Q: What does r2SCAN+D3(BJ) give for a sheet of Sn<sub>2</sub>Pt<sub>2</sub>S<sub>7</sub>Se in #8 (1 layer)?
A: The m<sub>e</sub>* is 0.61 m0.

In the lab, bulk MgSiN2 (wurtzite-type superstructure, orthorhombic, Pna21) shows a band gap of 5.6 eV (powder, X-ray absorption and emission spectroscopy).
Q: What does PBEsol give for the MgSiN<sub>2</sub>(11-20) surface in #166 (4.2 Å film)?
A: The computed band-gap energy is 0.45 eV.